Simulation summary

| compound | space group | theory | result | experiment |
|---|---|---|---|---|
| rock salt lithium iodide | - | rev-vdW-DF2 | isotropic shear modulus 14.6 GPa; isotropic Young's modulus 35.8 GPa; isotropic Poisson's ratio 0.225; elastic constant C11 39.7 GPa; elastic constant C12 12.8 GPa; elastic constant C13 12.8 GPa | shear modulus = 10.89 GPa (rock salt, single crystal, 295 K, Hill average of single-crystal constants, ultrasonic pulse), Young's modulus = 27.45 GPa (NaCl structure, polycrystal, 298 K, Voigt-Reuss-Hill average of single-crystal constants, from single-crystal elastic constants), Poisson's ratio = 0.262 (NaCl structure, polycrystal, 298 K, Voigt-Reuss-Hill average of single-crystal constants, from single-crystal elastic constants), C11 = 28.5 GPa (300 K), C12 = 14 GPa (300 K) |
| RbAuCl4 (rubidium tetrachloroaurate) | C2/c, no. 15 | r2SCAN+D3 | lattice constant a 12.268 Å; lattice constant b 5.782 Å; lattice constant c 9.835 Å; cell angle β 101.08 degrees | b = 5.902 Å (crystal structure determination, on the paper's own axes) |
| nantokite (copper(I) chloride) | - | revPBE+D3 | isotropic shear modulus 5.70 GPa; isotropic Young's modulus 16.6 GPa; isotropic Poisson's ratio 0.451; elastic constant C11 61.0 GPa; elastic constant C12 54.7 GPa; elastic constant C13 54.7 GPa | shear modulus = 8.9 GPa, Young's modulus = 24.8 GPa, Poisson's ratio = 0.396 (zincblende, Hill average from single-crystal stiffnesses, ultrasonic pulse), C11 = 45.4 GPa (cubic, single crystal, 298 K), C12 = 36.3 GPa (cubic, single crystal, 298 K) |
| perovskite yttrium orthoferrite | - | r2SCAN meta-GGA | lattice constant b 7.602 Å | a = 5.591, b = 7.604, c = 5.282 Å (powder XRD, on the paper's own axes) |